DFT results

ZnIn4N4S (R3m) | r²SCAN | V/N: 16.3 A^3/atom
Mg3MoW2Rh6 (Cmmm) | PBEsol | V/N: 14.6 A^3/atom
CaLa2SnN (P4/mmm) | HSE06 | V/N: 25.6 A^3/atom
GaTeI (P-1) | HSE06+D3(BJ) | V/N: 33.0 A^3/atom
YCuNiB2C (I-4m2) | PBEsol | V/N: 10.9 A^3/atom
Zr2AgCu (P4mm) | BEEF-vdW | V/N: 19.3 A^3/atom
LaCuO3 (R-3c), -0.5% equibiaxial strain in (10-10) | r²SCAN | V/N: 11.4 A^3/atom [experiment: unstrained LaCuO3 (R-3c): volume = 11.54 Å³/atom (diffraction)]
GaAlSe3 (Cc) | PET-OMAD-S (machine-learned potential) | V/N: 24.5 A^3/atom
Al4N3Sb (Pmm2) | HSE06 | V/N: 13.4 A^3/atom
ZrZnAl2 (Cmmm) | r2SCAN+rVV10 | V/N: 16.6 A^3/atom
TaHfMoP3 (R3) | r²SCAN | V/N: 16.0 A^3/atom
Mg3BN3 (P63/mmc), +1.5% biaxial strain in the (0001) plane | HSE06 | V/N: 12.7 A^3/atom [experiment: unstrained Mg3BN3 (P63/mmc): volume = 12.46 Å³/atom (diffraction)]
Ba2CuAl2 (R-3m) | optB88-vdW | V/N: 33.3 A^3/atom
Ir2ZnGa (P4/mmm) | optB86b-vdW | V/N: 13.8 A^3/atom
TiTe2 (R-3m) | optB86b-vdW | V/N: 27.4 A^3/atom [experiment: TiTe2 (P-3m1): volume = 26.76 Å³/atom (diffraction)]
MgLa2Y (P4mm) | PBEsol | V/N: 30.7 A^3/atom
TiNb5Sb2 (P-4m2) | r²SCAN | V/N: 18.3 A^3/atom
D03 Fe3Ge, under uniaxial strain of -2.4% in the [111] direction | HSE06 | V/N: 12.7 A^3/atom [experiment: unstrained Fe3Ge (P63/mmc): volume = 12.21 Å³/atom (diffraction)]
Sr2WO5 (C2/c), +1.2% equibiaxial strain in (001) | PET-OMAD-S (machine-learned potential) | V/N: 14.7 A^3/atom
NaS (P-6m2) | LDA | V/N: 21.2 A^3/atom [experiment: NaS (R-3m): volume = 26.23 Å³/atom (diffraction)]
Ta2W4Ru (R-3m) | SOGGA | V/N: 15.8 A^3/atom
Hf3CN2 (P-62m) | PBEsol | V/N: 12.1 A^3/atom
W2N (P63/mmc), +1.6% equibiaxial strain in (0001) | BLYP | V/N: 13.0 A^3/atom
Ag4InGa3Sb4 (Pm) | PBEsol | V/N: 21.3 A^3/atom
SiC (P3m1) | revTPSS | V/N: 10.3 A^3/atom [experiment: SiC (R3m): volume = 10.33 Å³/atom (diffraction)]
PbO2 (Pnnm), at 1.5 GPa | HSE06 | V/N: 13.7 A^3/atom [experiment: PbO2 (P42/mnm) at ambient pressure: volume = 13.87 Å³/atom (diffraction)]
TaPd2Ni (P4/mmm), -1.2% equibiaxial strain in (001) | EAM (force field) (remark: doubtful: it relaxed to a cell whose proportions differ from the given one's by over 8%) | V/N: 14.5 A^3/atom
ZrSnS2Se2 (Imm2) | PBEsol | V/N: 24.6 A^3/atom
RbYS2 (P63/mmc), +1.5% equibiaxial strain in (10-10) | PBEsol | V/N: 26.9 A^3/atom [experiment: unstrained RbYS2 (R-3m): volume = 26.95 Å³/atom (302 K, diffraction)]
HfSnS4 (P2/m) | HSE06+D3(BJ) | V/N: 21.7 A^3/atom
Al5N2P2As (R3m), under uniaxial strain of -2% in the [1-100] direction | HSE06 | V/N: 16.4 A^3/atom
ZnGeO3 (Amm2) | PBEsol | V/N: 14.3 A^3/atom